Calculated properties

Task: estimate the a switching path (energies and Berry phases in r2SCAN) result for BaPb3Fe2Nb2O12 (space group P42nm).
Answer: intrinsic coercive electric field Ec 3.7 MV/cm

Task: estimate the Boltzmann equation in r2SCAN+U result for TiPtO4 (space group I4_1md, No. 109) (temperature: 300).
Answer: average lattice thermal conductivity at room temperature (r2SCAN+U) 18.2 W/m·K, smallest principal value of the lattice thermal conductivity tensor at room temperature from the Boltzmann transport equation with r²SCAN+U 16.75 W/m·K, κ_lat anisotropy ratio (max/min) at room temperature from BTE calculations using r2SCAN with a Hubbard U correction 1.26, mean fractional linewidth ⟨Γ/ω⟩ at room temperature from the r2SCAN+U phonon Boltzmann equation 1.27 % and wave-like tunneling fraction of the lattice thermal conductivity at room temperature from the Boltzmann transport equation with r2SCAN+U 2.60 %

Q: What does HSEsol give for Cu8GeS6 (space group Pmn21)?
A: The average volume per atom is 15.9 Å³ per atom.
When it is measured, the volume is 16.15 Å³/atom (293 K, diffraction).

Task: estimate the r2SCAN+U+rVV10 result for V2O5 (space group Pnma, No. 62).
Answer: magnetic moment per atom 0.00 μB per atom

Q: What does r2SCAN meta-GGA give for BeNiSi (space group F-43m, No. 216)?
A: The magnetic moment per atom is 0.00 μB per atom.

Q: What does r2SCAN meta-GGA give for ZnMgS2 (space group P-4m2, No. 115)?
A: The ion-clamped dielectric constant (r²SCAN) is 4.53.

Q: What does r2SCAN meta-GGA give for SnTiO4 (space group Pbca, No. 61)?
A: The average volume per atom is 11.3 Å³ per atom.

Task: estimate the Boltzmann equation in the hybrid HSE06 result for Fe2SiO4 (space group Pnma) (temperature: 300).
Answer: mean relative phonon linewidth at room temperature (HSE06) 3.2 % and proportion of κ_lat carried by interband phonon tunnelling at room temperature in HSE06 15 %

Q: What does r2SCAN meta-GGA give for Cs3MgTiBr9 (space group P6322)?
A: The average volume per atom is 34.4 Å³ per atom.

Q: What does r2SCAN meta-GGA give for OsFeGd2B4 (space group P2_1/m, No. 11)?
A: The largest atomic magnetic moment is 7.05 Bohr magnetons, the magnetization is 1.43 T, the absolute value of the spin polarization at EF is 21 % and the energy change from FM to the most stable non-FM ordering is -62 meV per magnetic atom.

Q: What does GGA-PBEsol give for Ta4O (space group C2/m, No. 12)?
A: The theoretical density is 16.14 g/cm^3, the energy relative to competing phases is 71 meV per atom and the D(EF) is 0.50 per eV per atom.

Q: What does r2SCAN with spin-orbit coupling give for CaB6 (space group Pm-3m, No. 221)?
A: The signed inversion gap at the r2SCAN level (positive if normal, negative if inverted) is -0.07 eV.

Task: estimate the HSE06 with spin-orbit coupling where it matters, averaged at 300 K, over all directions result for WSnBa2O6 (space group R-3, No. 148).
Answer: average hole effective mass (HSE06) 0.38 m0

Task: estimate the r2SCAN meta-GGA result for GaIn3O6(10-14) surface (space group R3, No. 146) (remark: may be polar).
Answer: E_surf 1.49 J m⁻²

Task: estimate the r2SCAN meta-GGA result for ScHf3Os4 (space group Im-3m).
Answer: bulk modulus B0 224 GPa

Q: What does AMSET without the carriers' screening of phonons (r2SCAN's bands fitted to HSE06's, with spin-orbit coupling) give for ZnCdHg2Te4 (space group I-42m, No. 121) (temperature: 600, bands: hse06, carriers: holes, doping: 19)?
A: The μp at 600 K from AMSET is 29 cm2/V·s, the hole mobility μh at 600 K along the second-highest-mobility axis (AMSET) is 28 cm2/V·s, the fraction of hole scattering due to polar phonons in the pure crystal at 600 K is 95 %, the intrinsic hole–polar-phonon scattering rate at 600 K is 118.0 per ps, the hole mobility at p = 10¹⁹ cm⁻³ and 600 K (AMSET) is 27 cm2/V·s and the σ (p = 10¹⁹ cm⁻³, 600 K, AMSET) is 43 S/cm.

Task: estimate the Eliashberg theory (on r2SCAN's linear response, with PBEsol's spin-orbit correction) result for PtIr2 (space group P-3m1, No. 164).
Answer: electronic heat capacity coefficient calculated with r2SCAN, after any correction for spin-orbit interaction 11.53 mJ/(mol K²), Tc (anisotropic Eliashberg, r2SCAN, any SOC correction included) 1.2 K, electron-phonon coupling parameter λel-ph 0.49, superconducting Tc within the isotropic approximation to Eliashberg theory 1.1 K, defect-free London length λL calculated with r2SCAN, including the spin-orbit correction if any 32 nm and clean-limit coherence length (r2SCAN, with any SOC correction) 456 nm

Task: estimate the r2SCAN+rVV10 result for Sn4La8O3 (space group Pmm2, No. 25) (remark: the magnetic order is undecided).
Answer: magnetic moment per atom 0.06 μB per atom

Q: What does r2SCAN meta-GGA give for Na3LiMg4Al2P6O24(110) surface (space group C2, No. 5) (remark: perhaps lowered by a distortion)?
A: The E_surf is 1.25 J m⁻².

Task: estimate the r2SCAN meta-GGA result for ZnGe3Sb2 (space group P-42_1m, No. 113).
Answer: average volume per atom 27.4 Å³ per atom

Q: What does r2SCAN+U give for Pt2PdNi3O9 (space group P-3, No. 147)?
A: The calculated direct gap Eg^dir is 1.60 eV.

Task: estimate the r2SCAN meta-GGA result for SrMgTe2O6 (space group P2_1/c, No. 14).
Answer: largest eigenvalue of κ_lat (r2SCAN, phonon BTE, T = 300 K) 1.53 W/m·K

Task: estimate the r2SCAN+rVV10 result for Y3C12P2 (space group R-3m, No. 166).
Answer: calculated energy band gap 0.00 eV

Q: What does r2SCAN meta-GGA give for TiHf2B4N (space group R-3m, No. 166)?
A: The intrinsic (phonon-limited) resistivity along the easy transport direction at room temperature is 11.35 μΩ-cm, the resistivity anisotropy ρ_max/ρ_min is 1.14, the phonon-limited resistivity at 77 K from the Ziman formula (r2SCAN) is 0.92 μΩ-cm, the r2SCAN phonon-limited TCR at room temperature is 0.481 % per K, the τ_Drude (300 K, r2SCAN) is 17.8 fs and the unscreened plasma frequency ωp from the r²SCAN functional is 4.81 eV.

Task: estimate the r2SCAN meta-GGA result for VLiO3 (space group Pbcn, No. 60).
Answer: magnetic moment per atom 0.00 μB per atom

Task: estimate the r2SCAN+rVV10, for the best-conducting or the mean polarisation result for Hf3NdS6 (space group I4_1/amd, No. 141).
Answer: lowest plasmon energy ħω_p (highest-conductivity or averaged polarization) 1.85 eV

Q: What does Boltzmann equation in PET-MAD, on a structure that the potential relaxed and DFT didn't give for Be9S11 (space group C2, No. 5) (temperature: 300)?
A: The direction-averaged lattice thermal conductivity at room temperature from the phonon BTE with a machine-learning interatomic potential is 29.44 W/m·K, the MLIP-BTE lattice thermal conductivity κL in the best-conducting direction at room temperature is 34.95 W/m·K, the lowest directional lattice thermal conductivity at room temperature from the Boltzmann transport equation with a machine-learning interatomic potential is 19.71 W/m·K, the κph anisotropy ratio (max/min, 300 K, MLFF + BTE) is 1.77, the directionally averaged lattice thermal conductivity κL of the isotopically pure crystal at room temperature from the phonon BTE with an ML potential is 30.56 W/m·K and the MLIP-BTE average phonon linewidth normalized by frequency at room temperature is 0.51 %.

Task: estimate the a photodiode's simulation (drift-diffusion, with HSE06's gap and AMSET on r2SCAN's bands) result for CaCd(CN2)2 (space group R-3m) (wavelength: 248, thickness: 2000, diameter: 50, bias: 3, gap: HSE06, bands: semilocal).
Answer: photodetector bandwidth 1.29 GHz, QE (λ = 248 nm) 91 %, product of 3 dB bandwidth and QE 1.18 GHz and photodiode saturation current density 244.8 A/cm²

Q: What does r2SCAN+DMFT at 600 K with a fixed double counting give for Al10Fe21Ta9 (space group P4/mmm, No. 123) (remark: sensitive to the assumed scattering)?
A: The DMFT power factor in the paramagnetic state at 600 K is 2.8 μW/(cm K²).

Task: estimate the r2SCAN meta-GGA result for ZnSb2 (space group P2_1/c, No. 14).
Answer: average volume per atom 31.0 Å³ per atom

Task: estimate the r2SCANh result for Ge2Si (space group P4_32_12, No. 96).
Answer: formation energy 0.20 eV atom⁻¹

Task: estimate the r2SCAN meta-GGA result for Al4Cu2Li (space group R-3m, No. 166).
Answer: magnetic moment per atom 0.00 μB per atom